| compound | symmetry | case | theory | result | measured |
|---|---|---|---|---|---|
| MnB2 | P6/mmm | +1.6% biaxial strain in the (0001) plane, other dimensions held | DFT (PBE) | mean density of states in a window of roughly ±0.4 eV centred on E_F 0.245 states/eV per atom; largest local magnetic moment (spin contribution) 2.318 μ_B | unstrained MnB2 (P6/mmm): ordered moment 2.6 μB (powder, for Mn, neutron diffraction) |
| Al2GaN3 | P3m1, No. 156 | +2% uniaxial strain along [0001] | PBE+D3 | electron effective mass 0.24 m_e | - |
| molybdenum diselenide (MoSe2) | - | nanosheet, on the lattice of MoS2 | DFT (LDA) | mean nearest-neighbour distance 2.485 angstrom; thickness d from the bottommost to the topmost atom 3.420 angstrom; mean distance between the selenium site and the 3 closest atoms 2.485 angstrom | - |
| Ti2Co3Al3 | P-4m2 | - | EAM (force field) | C44 66.43 GPa; isotropic Poisson ratio (VRH) 0.346 | - |
| Ba2P2Pb | Cmc2_1, No. 36 | - | r²SCAN+D3(BJ) | calculated minimum direct band gap 0.868 eV | - |
| AgAl2Ni | R3m, No. 160 | +1.5% biaxial strain in the (0001) plane | DFT (PBE) | unit-cell parameter a 2.896 angstrom; lattice parameter c 25.41 angstrom; ρ 5.954 g cm⁻³; mean nearest-neighbour distance 2.598 angstrom; shortest Ni–neighbor distance in the first coordination shell 2.428 angstrom; longest Ni–X distance (X = first-shell neighbor) 2.428 angstrom | - |
| Mg3Se2SnTe2 | Pmmm, No. 47 | - | DFT (PBE) | mean density of states in a window of roughly ±0.2 eV centred on E_F 0.064 states/eV per atom | - |
| C7HfTa4W2 | R3m, No. 160 | - | PET-OMat-S (machine-learned potential) | min. optical phonon freq. at Γ (imag. as negative) 60.57 cm⁻¹ | - |